compound, space group, case, method, result, experimental value
rhombohedral NaCdI3, R-3, "(0001) biaxial strain, ε = +2%", RS-DDH, calculated minimum direct energy gap 3.719 eV, -
ZnWO4, P2/c, -, N12, volume per atom 10.9 Å^3/atom, volume = 11.03 Å³/atom (diffraction)
NSe, P21/c, -, AK13, CBM effective mass 1.00 mₑ, -
orthorhombic Mg2PdO3, Immm, sheared by +2.25% between the [100] and [010] axes, mBEEF, density of states within about 0.2 eV of the Fermi energy 0.577 states/eV per atom, -